First-principles data

* Mg2PdAg in P4/mmm, +3.6% biaxial strain in the (110) plane, other dimensions held: PET-OMat-S (machine-learned potential) (remark: without LO-TO splitting) highest Γ-point phonon frequency 239 cm^-1
* Cd4Zn3SeTe6 in R3m: Stillinger-Weber (force field) (remark: without LO-TO splitting) highest Γ-point phonon frequency 270 cm^-1
* Zn2SeTe in P-4m2, +2% uniaxial strain along [110], other dimensions held: Stillinger-Weber (force field) (remark: without LO-TO splitting) highest Γ-point phonon frequency 308 cm^-1
* rock-salt ZnO: PBE (remark: without LO-TO splitting) highest Γ-point phonon frequency 210 cm^-1 [experiment: ZnO (P63mc): highest zone-centre phonon 552 cm⁻¹ (the silent B1 mode, at 10 K, by inelastic neutron scattering, on a single crystal)]
* Ba$_{2}$ZrPbO$_{6}$ in I4/m, (001) plane strained biaxially by +1.6%: PBEsol (remark: without LO-TO splitting) highest Γ-point phonon frequency 709 cm^-1
* Na2AuP in Cmcm, +0.5% uniaxial strain along [001]: PBE (remark: without LO-TO splitting) highest Γ-point phonon frequency 331 cm^-1
* sphalerite (ZnS): MACE-MPA-0 (machine-learned potential) (remark: without LO-TO splitting) highest Γ-point phonon frequency 251 cm^-1 [experiment: highest zone-centre phonon 276.9 cm⁻¹ (inelastic neutron scattering at room temperature)]
* ZrSSe, sheet, +1% biaxial strain in its plane: LDA (remark: without LO-TO splitting) highest Γ-point phonon frequency 319 cm^-1